orthorhombic perovskite strontium plumbate, on the r2SCAN structure / HSE06 with spin-orbit coupling / theoretical least direct gap: 1.36 eV; vs experiment: band gap = 1.76 eV (optical)
Ba3ThSe7 in Imm2, on the r2SCAN+rVV10 structure / TASK / theoretical least direct gap: 1.64 eV